Compound & Symmetry & System & Method & Remark & Top optical phonon [cm⁻¹] & experiment \\
\hline
orthorhombic NiGe & - & +2% [001] uniaxial strain & HSE06 & without LO-TO splitting & 273 & - \\
OsPt₅ & Cmmm & - & HISS & without LO-TO splitting & 201 & - \\
CoBiS & Pmn2₁ & biaxially strained by +2.25% in the (010) plane, cell otherwise fixed & r2SCAN & without LO-TO splitting & 295 & - \\
LiYCl₄ & C2/m & +1% [010] uniaxial strain & HSE06+D3 & without LO-TO splitting & 308 & - \\
Cs₂InCl₅ & I4mm & - & r2SCAN & without LO-TO splitting & 318 & - \\
WSeCl4 & P-1 & - & r2SCAN+D3(BJ) & without LO-TO splitting & 389 & - \\
Y2In3Ga3Sb8 & P3m1 & - & r2SCAN & without LO-TO splitting & 212 & - \\
Ag₂CdSiTe₄ & I-42m & - & SevenNet-l3i5 (machine-learned potential) & without LO-TO splitting & 321 & - \\
BeCdSn₂As₄ & I-4 & - & PBEsol & without LO-TO splitting & 489 & - \\
Y₂PtAg & Fm-3m & - & PBEsol & without LO-TO splitting & 170 & - \\
Mg2TiCu & I4/mmm & - & PET-OMat-S (machine-learned potential) & without LO-TO splitting & 280 & - \\
chalcopyrite CdGeAs₂ & I-42d & - & r2SCAN & without LO-TO splitting & 262 & highest zone-centre phonon 274 cm⁻¹ (at room temperature, by Raman scattering, on a slice of an ingot) \\
Mg₃Si₂ & P4/mbm & - & HSE06 & without LO-TO splitting & 422 & - \\
In₂Ga₅P₃As₄ & R3m & - & PET-OMAD-S (machine-learned potential) & without LO-TO splitting & 351 & - \\
YFI₂ & P6₃/mmc & +1.5% isotropic strain within the (11-20) plane & rVV10 & without LO-TO splitting & 280 & - \\
Pt₂B & Pnnm & - & r2SCAN & without LO-TO splitting & 586 & - \\